[PET-OMat-S (machine-learned potential)] Ag5 O6 Pb2 (No. 162), biaxially strained by -1% in the (11-20) plane: volume = 15.7 Å³ per atom [lab value: unstrained Ag5 O6 Pb2 (P-31m): volume 15.03 Å³/atom (diffraction)]
[r²SCAN+rVV10] Li1 Na1 Nb1 O6 Ta1 (No. 5), ε_[001] = -0.5%, uniaxial: calculated smallest direct gap = 4.325 eV
[revPBE] Cr1 O2 Pd1 (No. 12), ε_[010] = -1.5%, uniaxial: calculated band gap = 0.00 eV [lab value: unstrained Cr1 O2 Pd1 (R-3m): band gap 0 eV (a metal, no gap)]
[GGA-PBEsol] Al5 Ga1 P6 (No. 8), (100)-plane biaxial strain: +3%, cell clamped out of plane: calculated band gap = 1.38 eV